trigonal Zn3Cd3S4Se2 (P3m1, No. 156), phosphorus replacing sulfur (P_S) (site 1 of 4), 1 in 12
functional: PBE
substitution energy: 2.24 eV

GeSi5N8 (Pm), neutral N vacancy (site 5 of 8), 28-atom cell, from the pure elements
functional: r2SCAN
formation energy: 4.88 eV

trigonal Ta6C2N (P312, No. 149), neutral carbon vacancy (V_C) (site 2 of 2), 27-atom cell
functional: PBEsol
density of states within about 0.4 eV of the Fermi level: 0.374 states/eV per atom

beta-Cu2P2O7
functional: PBE
volume: 11.8 Å³ per atom
expt.: volume = 10.91 Å³/atom (diffraction)

tetragonal AuHf2 (I4/mmm, No. 139), (001) surface, 5.9 Å film
functional: PBE
work function: 3.89 eV

rhombohedral CrAl3Cd2S8 (R-3m, No. 166)
functional: r²SCAN+rVV10
transverse speed of sound in a polycrystal: 3.086 km/s
elastic Debye temperature: 384.0 K

thortveitite-type Mg2As2O7 (C2/m, No. 12), (110) surface, 5.2 Å film
functional: HSE06@PBE
theoretical smallest direct gap: 5.018 eV

R8 Ge (R-3, No. 148), (11-20) surface, 7.5 Å film, hydrogen-capped
functional: PBEsol
remark: doubtful: it includes the strain energy of another functional's geometry
surface energy relative to the bulk and H2 molecules: 0.270 J/m²